DFT results

1. intermetallic Rh3Sn (#139), Bi_Sn defect, 1 of 8 replaced: r2SCAN-L DOS within ~0.4 eV of E_F 1.103 states/eV per atom
2. Ca2ScPt4Si3 (C222), neutral Si vacancy (5-fold site), 30-atom cell: PBEsol average nearest-neighbor outward relaxation at the defect site -0.003 angstrom, largest displacement magnitude among host-lattice atoms 0.090 angstrom
3. WSnS2Se2, Te substituting for Se (2-fold site) in a sheet, 12.5% Te: LDA (remark: doubtful) DOS within ~0.4 eV of E_F 0.400 states/eV per atom
4. ordered GaP0.5As0.25Sb0.25 (#115), As_P^{×} defect, vs. pure elements, 32 atoms/cell: r2SCAN+D3(BJ)-ATM+SOC (remark: doubtful: it includes the strain energy of another functional's geometry) E_f 0.0 eV
5. In2HfCl2Br4 (#12), (001)-oriented surface, film 11.9 angstroms in thickness: optB88-vdW E_vac − E_CBM 3.9 eV
6. SrPb2Te2Se (#71): r2SCAN calculated VBM–CBM gap 1.5 eV
7. Pd2Ni, (001) film, about 12 Å thick ({110} on the underlying cubic axes), with Cu for the outermost Pd: HSE06 DOS within ~0.2 eV of E_F 0.315 states/eV per atom, spin polarization near the Fermi level -20.03 %, largest atomic spin magnetic moment 1.464 μB
8. AcFBrI (R3m), sheet, 1 layer: HSEsol calculated minimum direct band gap 4.583 eV, direction-averaged hole mass m_h (harmonic mean) 0.668 mₑ
9. intermetallic ScAu (#221), Hf_Sc defect, 1 of 16 replaced: HSE06 substitution energy E_sub 0.9 eV
10. magnesium scandium iridium boride Mg2Sc2Ir4B (#139), (101)-oriented surface, film 18.7 angstroms in thickness: r2SCAN surface energy σ 1.6 J/m²
11. intermetallic Pt3Pd7 (#12), (100)-oriented surface, film 20.6 angstroms in thickness: PBEsol surface energy σ 2.2 J/m²
12. Sb3Te2Se2 (#12): optB86b-vdW DOS within ~0.2 eV of E_F 0.396 states/eV per atom
13. intermetallic Ti4TaRu3Cu2 (#8), Cu_Ru^{×} defect (site 1 of 3), vs. pure elements, 30 atoms/cell: PBEsol E_f 1.0 eV
14. intermetallic Mg9In2Al (#123): LDA DOS within ~0.4 eV of E_F 0.390 states/eV per atom
15. GaP (gallium phosphide) (#166): PBEsol E_f -0.3 eV/atom; vs observed: GaP (F-43m): formation enthalpy = -103.2 kJ/mol, or -0.5348 eV/atom (298 K, tin solution calorimetry)
16. ScTiNi (Pnma), (001) surface, 14.7 Å film: PET-OMat-S (machine-learned potential) surface energy σ 1.6 J/m²
17. intermetallic Ni3Au2CuSn6 (#164), (10-10)-oriented surface, film 7.0 angstroms in thickness: HSE06 work function Φ 4.2 eV
18. strontium magnesium tin oxide Sr3Mg3Sn2O (#1): MS-PBEl DOS within ~0.4 eV of E_F 0.256 states/eV per atom
19. HgZn4S2Te3 (R3m): HSE06 (remark: doubtful: it includes the strain energy of another functional's geometry) E_f -0.6 eV/atom
20. M-type gadolinium tantalate (#15), (010)-oriented surface, film 11.0 angstroms in thickness: CHGNet 0.3.0 (machine-learned potential) surface energy σ 0.9 J/m²
21. ordered PbSn4Se2.5Te2.5 (#1), Va_Pb^{×} defect (next to 5 Se and 1 Te), 40 atoms/cell: HSE06 calculated widest band gap in the vicinity of the Fermi level 0.350 eV, calculated occupied-unoccupied gap 0.000 eV
22. ZrI2Cl (Ama2), Hf substituting for Zr, 1 in 8: r2SCAN+D3(BJ) substitution energy E_sub 0.4 eV
23. V10Si6C (#162), Ta_V defect (site 3 of 3), 1 of 20 replaced: r2SCAN unit-cell edge length a 7.125 angstrom, c-axis length 4.808 angstrom, average distance from the dopant site to its nearest neighbor 2.157 angstrom, relative change in volume per atom 1.083 %
24. Ba3Sb2O (#55), Si_Sb defect (site 1 of 2), 1 of 16 replaced: HSE06 (remark: doubtful: the run may have ended in a false, metastable or unconverged electronic or spin state) calculated widest band gap in the vicinity of the Fermi level 0.361 eV, calculated occupied-unoccupied gap 0.000 eV
25. sodium copper zirconium sulfide Na2Cu2ZrS4 (#12), (010)-oriented surface, film 3.7 angstroms in thickness: MACE-MPA-0 (machine-learned potential) surface energy σ 0.3 J/m²
26. anatase HfO2 (I41/amd), (110) surface, 4.2 Å film: PBEsol calculated VBM–CBM gap 2.9 eV; vs observed: bulk HfO2 (P21/c): band gap = 5.9 eV
27. Mg2Cd3SSe4 (Imm2), neutral Se vacancy (next to 3 Cd and 1 Mg), 30-atom cell: LC-ωPBE calculated widest band gap in the vicinity of the Fermi level 7.246 eV, calculated occupied-unoccupied gap 7.246 eV
28. VBr2I (#63), Va_V^{×} defect, 32 atoms/cell: LDA DOS within ~0.4 eV of E_F 0.689 states/eV per atom, spin polarization near the Fermi level 89.24 %, total magnetization of the cell 10.87 μB, largest atomic spin magnetic moment 2.021 μB
29. B20 PtAl, Pd_Al defect, 1 of 16 replaced: HSE12s DOS within ~0.4 eV of E_F 0.280 states/eV per atom
30. molybdenum ruthenium germanide MoRuGe4 (#11), (100)-oriented surface, film 12.6 angstroms in thickness: OFR2 (remark: doubtful: it includes the strain energy of another functional's geometry) surface energy σ 1.3 J/m²
31. intermetallic TaRh3, (111)-cut slab, thickness: approx. 11 Å: PBEsol work function Φ 5.1 eV
32. titanium indium nitride Ti3InN (#221), C_N defect, 1 of 8 replaced: HSE06 calculated occupied-unoccupied gap 0.000 eV